Simulation summary

NaTaTeO₆ (P312) by HSE06 => V/N 13.8 Å³/atom
Hf₂ZnGaGe₂ (Immm) by r²SCAN => V/N 17.4 Å³/atom
NbGa₂ (Cmmm) by r²SCAN => V/N 16.1 Å³/atom
MgMoN2 (R-3m) by r²SCAN => V/N 9.8 Å³/atom [experimental value: MgMoN2 (P63/mmc): volume 9.68 Å³/atom (298 K, diffraction)]
Li₂SrS₂ (P3̄m1) by r2SCAN+rVV10 => V/N 20.2 Å³/atom
KSc₂OTe₂ (P4/mmm) by r²SCAN => V/N 25.7 Å³/atom
NiBi (Pmma) by r2SCAN+rVV10 => V/N 19.5 Å³/atom
Ti₃TaNbC₄N (Cm) by r²SCAN => V/N 10.5 Å³/atom